Computed values

## Mn2CoNiP2 (P21/m), (010) surface, 6.8 Å film
r²SCAN results
remark: doubtful
work function: 4.56 eV

## AsNb2P (Imm2, #44)
optB88-vdW results
volume: 17.2 Å³/atom

## Co2MnPd (P4mm, #99)
revPBE results
net magnetic moment: 1.84 μB/atom

## Cs2Se3Sn (C2/m, #12), Sr_Cs center (7-fold site), 25% Sr
PBEsol results
remark: doubtful
net spin moment of the cell: 0.229 μB
largest spin moment on one atom: 0.045 μB

## Sc3AlN4 (R-3m), (11-20) surface, 7.8 Å film
r²SCAN results
ionization energy: 3.48 eV

## Ni2Cu5 (R-3m), (11-20) surface, 3.8 Å film
PET-OMat-S (machine-learned potential) results
surface energy: 1.96 J/m2

## InN3ScY (Imm2, #44), (010) facet, 4.7 Å film
HSE06 results
calculated smallest direct gap: 2.532 eV

## CuHf2Sb3 (P-4m2, #115), Pb_Cu center, 1 in 4
PBE results
lattice constant a: 3.955 Å
lattice constant c: 8.655 Å
mean distance from the doped site to its 8 nearest neighbours: 3.007 Å
change in volume per atom: 2.791 %

## Te8WZr (P422, #89)
PBE results
remark: doubtful: it includes the strain energy of another functional's geometry
formation energy: -0.21 eV/atom

## rhombohedral antimony (R-3m, #166), Ge_Sb center, 1 in 32
LDA results
remark: doubtful: it includes the strain energy of another functional's geometry
substitution energy: 0.19 eV

## Zn3S2Se (Cm), neutral Zn vacancy (site 5 of 6), 36-atom cell
PBEsol results
remark: doubtful: the moment doesn't fit the electron count, so bands are partly filled on this k-mesh
net spin moment of the cell: 0.697 μB
largest spin moment on one atom: 0.063 μB

## MnSe2Zn (P-3m1, #164), (10-10) facet, 6.5 Å film
PBEsol results
surface energy: 0.46 J/m2

## N3NbTa2 (P3, #143), neutral V_N center (next to 2 Nb and 3 Ta), 36-atom cell
r²SCAN results
mean outward shift of the defect site's first shell of neighbours: -0.014 Å
largest shift of a host atom: 0.072 Å

## molybdenum diselenide, neutral V_Mo center in a sheet, under -1% of biaxial strain in its plane, 36-atom cell
PBE results
net spin moment of the cell: 2.001 μB
largest spin moment on one atom: 0.118 μB

## Cd2STe (P3m1, #156), (11-20) facet, 8.6 Å film
LDA results
electron affinity: 4.24 eV

## TaNbN2 (P-6)
r²SCAN results
remark: doubtful: it includes the strain energy of another functional's geometry
formation energy: -1.38 eV/atom

## lead carbonate, (010) surface slab, about 8 Å thick, with S for the outermost O
WC results
calculated band gap: 2.21 eV

## WMoS3Se (Pm), sheet, 3 layers
LDA results
remark: doubtful
electron affinity: 5.22 eV

## LaOBiTe2 (Cmme)
HSE06@PBE results
calculated widest gap near the Fermi level: 0.898 eV
calculated gap between filled and empty levels: 0.898 eV

## Al2GaO6Sc (R3, #146)
PBE results
remark: doubtful
hole mass (harmonic mean over directions): 1.064 m_e

## Al3GaN4 (Pm-3m, #221), Sn_Ga center, 1 in 4
HSEsol results
remark: doubtful: the moment doesn't fit the electron count, so bands are partly filled on this k-mesh
calculated widest gap near the Fermi level: 2.292 eV
calculated gap between filled and empty levels: 0.000 eV
net spin moment of the cell: 0.737 μB
largest spin moment on one atom: 0.245 μB
measured: Al3GaN4 (alloy, P63mc): band gap = 5.2 eV (film, doped, 295 K, photoluminescence)

## D022 NbPd3 (I4/mmm, #139)
PET-MAD-S 1.6 (machine-learned potential) results
volume: 15.3 Å³/atom
measured: volume = 14.90 Å³/atom (diffraction)

## wurtzite GaN (P63mc), (10-10) surface, 13.9 Å film
HSE06@PBE results
ionization energy: 6.53 eV
measured: GaN (P63mc): ionisation energy = 7.5 eV (p-type; sum of electron affinity and band gap)

## C2TaTi (R-3m, #166), (10-10) facet, 4.5 Å film
PBE results
work function: 4.28 eV

## NiSiV (F-43m, #216), (110) facet, 7.8 Å film
PBE results
ionization energy: 4.78 eV

## Ge3N4O2Si (P1, #1)
PBE results
lattice constant a: 5.103 Å
lattice constant b: 5.474 Å
lattice constant c: 5.481 Å

## NiSi2 (Fm-3m), (110) surface, 9.6 Å film
r²SCAN results
work function: 4.82 eV
measured: NiSi2 (Fm-3m): work function = 5.03 eV

## AuCuSn2 (P3m1, #156)
SCAN results
density of states within about 0.4 eV of the Fermi level: 0.307 states/eV per atom

## AsCuGaPt (P3m1, #156)
PBE results
calculated band gap: 0.00 eV

## AlMgO4Sc (R3m, #160), Ti_Al center, under +0.5% of biaxial strain in the (0001) plane (on the ordered crystal's own axes), 1 in 4
PBE0 results
remark: doubtful
net spin moment of the cell: 1 μB

## Ge2O6Ti (C2, #5), (001) facet, 17.3 Å film
PBEsol results
electron affinity: 4.26 eV

## Bi4S3Se2Te (P2/m, #10)
PBE+D3(BJ) results
energy of mixing from Bi2Te2Se and Bi2S2Se in the P2/m structure: 43.11 meV/atom